First-principles data

- TiMgLi<sub>2</sub>O<sub>4</sub> (100) [I-4m2], film thickness 10.1 Å: HSEsol computed smallest direct gap 3.633 eV
- Ca5As4P4 [C2/m], (010) surface, 6.0 Å film: HISS computed smallest direct gap 2.037 eV
- Sn<sub>3</sub>Ba<sub>2</sub>O<sub>8</sub> [C2/m]: optPBE-vdW computed smallest direct gap 2.871 eV
- ZnMg<sub>5</sub>O<sub>6</sub> (110) [P-4m2], film thickness 4.0 Å: hybrid DFT (HSE06) computed smallest direct gap 2.892 eV
- NiRb<sub>2</sub>Sb<sub>2</sub> [Cmcm]: HISS+SOC computed smallest direct gap 1.736 eV, hole mass (harmonic mean over directions) 0.845 m_e
- Al<sub>2</sub>GaInO<sub>6</sub> (100) [C2/c], film thickness 8.0 Å: hybrid DFT (HSE06) computed smallest direct gap 3.808 eV
- PbAgI<sub>3</sub> [Cmc2<sub>1</sub>], two-dimensional crystal, N = 2 layers: HSE12s computed smallest direct gap 3.165 eV
- Cd<sub>3</sub>PbSe<sub>2</sub>Te<sub>2</sub> (010) [Amm2], film thickness 5.0 Å: HSEsol computed smallest direct gap 1.787 eV
- SrTe [P63/mmc], (10-10) surface, 11.9 Å film: evGW0@PBEsol computed smallest direct gap 3.595 eV [experiment: bulk SrTe (Fm-3m): smallest direct gap = 3.6 eV (optical spectroscopy)]
- Na2Tl3Br5 [C2/m], (100) surface, 12.7 Å film: hybrid DFT (HSE06) computed smallest direct gap 3.838 eV
- yttrium(III) selenide (001) [Fddd], film thickness 6.0 Å: hybrid DFT (HSE06) computed smallest direct gap 2.709 eV
- Li3TaO4 [C2/m], (010) surface, 4.6 Å film: HISS+SOC computed smallest direct gap 3.272 eV [experiment: bulk Li3TaO4 (alloy, Fm-3m): smallest direct gap = 4.95 eV (diffuse reflectance)]
- HgCu<sub>2</sub>SiSSe<sub>3</sub> (010) [Cm], film thickness 4.0 Å: DFT (r2SCAN) computed smallest direct gap 1.591 eV
- PbLa<sub>2</sub>I<sub>2</sub> [R-3m], two-dimensional crystal, N = 2 layers: HSEsol computed smallest direct gap 0.781 eV
- alpha-zirconium diiodide, two-dimensional crystal, N = 2 layers: HSE12 computed smallest direct gap 0.959 eV [experiment: bulk ZrI2 (α (β-MoTe2 type), P21/m): band gap = 0.1 eV (approximate, electrical)]
- PdF3 [P321], (10-10) surface, 6.3 Å film: hybrid DFT (HSE06) computed smallest direct gap 0.722 eV